First-principles data

cubic ordered SrZr0.5Ti0.5O3 in #225 by DFT-PBE → relative energy E_rel (reference: P4/mmm structure) -12.21 meV per atom
L12 PdCu3 in Pm-3m, +2% biaxial strain in the (001) plane by DFT-r2SCAN (remark: without LO-TO splitting) → top zone-centre optical mode 240 cm-1
tetragonal AgZn2InTe4 in #121 by DFT-PBEsol → V/N 30 Å3/atom
monoclinic CuInI4 in #10 by DFT (LDA) → calculated bandgap 0.0 eV
BiSbSeTe2, sheet, uniaxial strain of +4.5% in the sheet plane, transverse to the shortest primitive vector, no Poisson relaxation by PW91 → electron affinity 4.7 eV
tetragonal LaOCl (lanthanum oxychloride) in #129 by PBE+D3(BJ) → mean electronic dielectric constant ε∞ 4.379, direction-averaged n(0) 2.092, extraordinary minus ordinary refractive index -0.052
cubic Mg6FeNiO8 in #225 by SevenNet-l3i5 (machine-learned potential) (remark: not the ground state) → V/N 10 Å3/atom
TiTa in Pmmn by PET-MAD-S 1.6 (machine-learned potential) → V/N 18 Å3/atom
Cu3Au-type MnPt3, ferromagnetic (111) planes stacked antiferromagnetically by optB88-vdW → V/N 15 Å3/atom [experimental value: MnPt3 (Pm-3m): volume 14.80 Å³/atom (diffraction)]
trigonal VSnSe2S2 in #156 by rev-vdW-DF2 → V/N 22 Å3/atom
MnNiAgGa in P4mm by LAK → magnetic moment per atom 0.9 μ_B/atom
trigonal MoSiC2 in #156 by PET-MAD-S 1.6 (machine-learned potential) → elastic constant C44 37.61 GPa, Poisson's ratio from the Hill-averaged bulk and shear moduli 0.333, speed of sound (longitudinal, polycrystalline) 7.816 km s⁻¹, polycrystalline transverse sound velocity 3.915 km s⁻¹, Debye temperature (elastic) 579.5 K
hexagonal InCoO3 in #194 by MACE-MPA-0 (machine-learned potential) → softest optical mode frequency at q = 0 (negative if unstable) -71.65 cm-1
Mg2CrGaO5 in P63/mmc by PBE+U → calculated band gap on the k-point mesh, which may exceed the true gap (0 if below 0.1 eV) 2.53 eV
orthorhombic TaV2W3 in #65, uniaxial strain ∥ [100]: -1.5% by DFT (LDA) → V/N 15 Å3/atom
CaCu3Ti4O12 in Im-3, +1.5% biaxial strain in the (001) plane by SevenNet-0 (machine-learned potential) → E_strain 5.334 meV per atom, half-trace of the in-plane stress tensor (compression negative) 5.404 GPa
calcite-type manganese carbonate, ferromagnetic (10-10) planes stacked antiferromagnetically by PBEsol+U → max. atomic spin moment ms 4.647 Bohr magnetons [experimental value: MnCO3 (calcite, R-3c): ordered moment 5 μB (for Mn)]
Mn2FePtZn4 in Pmmm by DFT-PBEsol → density of states N(E) averaged over approximately EF ± 0.2 eV 0.636 states/eV per atom, spin polarization near the Fermi level -50.87 %, max. atomic spin moment ms 3.174 Bohr magnetons
argutite (germanium dioxide), +1% (001) biaxial strain by HSE06@PBE → calculated smallest valence-to-conduction band gap at the same k-point 3.212 eV [experimental value: unstrained GeO2 (rutile, P42/mnm): band gap 4.68 eV]
Ga2SeS in P63mc by r²SCAN+D3(BJ) → V/N 23 Å3/atom
rhombohedral ordered ZnSn0.5Si0.5O3 in #146 by DFT-PBEsol → V/N 10 Å3/atom
monoclinic Ge4ScBi3Te10 in #6 by DFT-r2SCAN → density ρ 6.320 g/cc, nearest-neighbor distance averaged over all atoms 2.838 Å, unit cell dimension a 9.684 Å, unit-cell parameter b 6.026 Å, unit cell dimension c 10.09 Å, β angle of the conventional unit cell 92.38 degrees
tetragonal HfSn3O8 in #111, under 6 GPa by DFT-PBEsol → reciprocal of the direction-averaged inverse hole effective mass 1.357 m_0
tetragonal perovskite lead titanate, +1.6% (001) biaxial strain by GW (G0W0 from PBE) → calculated smallest valence-to-conduction band gap at the same k-point 3.409 eV